First-principles data

HSE06 gives NaY2AgSe4 (space group P2/m) a calculated direct gap E_g,dir of 2.898 eV. r2SCAN gives CaZr2SO8 (space group Cmmm) a calculated band gap of 1.9 eV. GFN1-xTB (tight binding) predicts that In2Ga3N5 (space group Imm2) has a cell volume per atom of 14 Å³/atom. HSE06 gives HgZn4S2Se3 (space group R3m) a calculated band gap of 1.8 eV. MS-PBEl predicts that β1-Cu3Al (-1.5% uniaxial strain along [111]) has a cell volume per atom of 12 Å³/atom. LDA predicts that YNi2GeSb (space group I4mm) has an enthalpy of formation of -0.7 eV/atom. SCAN+rVV10 gives TeO2 (space group Aea2) an enthalpy of formation of -0.9 eV/atom. Experimentally, TeO2 (P41212) has a formation enthalpy of -77.3 kcal/mol (298 K). r2SCAN gives LaZn3Al (space group I4mm) a ρ_0λ along c of 12.85 10⁻¹⁶ Ω m². MS1 gives Ag2HgGeS4 (space group I-4) (remark: doubtful) an orientationally averaged effective hole mass (harmonic average) of 0.964 m_e. r2SCAN predicts that CaAg2In (space group Fm-3m) has an a of 7.010 Å, a ρ of 7.146 g/cm³ and an average distance from each atom to its closest neighbor of 3.035 Å. evGW0@r2SCAN gives HgZn3SeTe3 (space group R3m) (at 3 GPa) a calculated band gap of 0.9 eV. PET-OMat-S (machine-learned potential) gives ZrPd2Au (space group I4/mmm) an enthalpy of formation of -0.7 eV/atom. PBEsol predicts that YScV2O8 (space group I-4m2) has a Δn (n_e − n_o) of 0.222. HSE06 predicts that TaTi2SiC4 (space group P3m1) (-0.8% uniaxial strain along [0001]) (remark: without LO-TO splitting) has a highest Γ-point phonon frequency of 780 cm-1. PBEsol+SOC gives V3NbC2N2 (space group Pmm2) a magnetic moment per atom of 0.0 Bohr magnetons per atom. LDA gives Cs2HgIBr3 (space group Immm) an effective mass of electrons of 0.51 m_e. HSEsol gives hcp Ir (space group P63/mmc) a calculated band gap of 0.0 eV. Experiment gives Ir (phase not stated) a band gap of 0 eV (metallic, no gap). PBEsol gives Ir2AuZn3 (space group P4/mmm) a lowest optical-branch frequency at the BZ center (negative for an imaginary mode) of 77.82 cm-1, a phonon-induced electrical resistivity parallel to the basal plane at 300 K of 6.697 micro-ohm cm, an e-ph resistivity at 300 K (I ∥ c) of 9.650 micro-ohm cm, a dimensionless electron–phonon coupling λ_el-ph of 0.184 and a conduction-electron mean free path at 300 K of 19.01 nm. SG4 predicts that Sb4AlNAs4 (space group I-4) has a cell volume per atom of 23 Å³/atom. PET-MAD-S 1.6 (machine-learned potential) predicts that Hf2CuGa (space group Fm-3m) (remark: without LO-TO splitting) has a highest Γ-point phonon frequency of 194 cm-1. PBEsol gives Ba2Mg2SeS3 (space group Pmm2) (+2% uniaxial strain along [001]) a cell volume per atom of 26 Å³/atom. PBEsol predicts that SbInTe3 (space group P2_1/m) has a cell volume per atom of 32 Å³/atom. DSH gives InGaZnO4 (space group R3m) (at 4 GPa) a calculated band gap of 4.3 eV. Experimentally, InGaZnO4 (R-3m) at ambient pressure has a band gap of 3.27 eV (powder, optical gap). EV93 gives RbNaCdS2 (space group I-4m2) an effective mass of electrons of 0.31 m_e.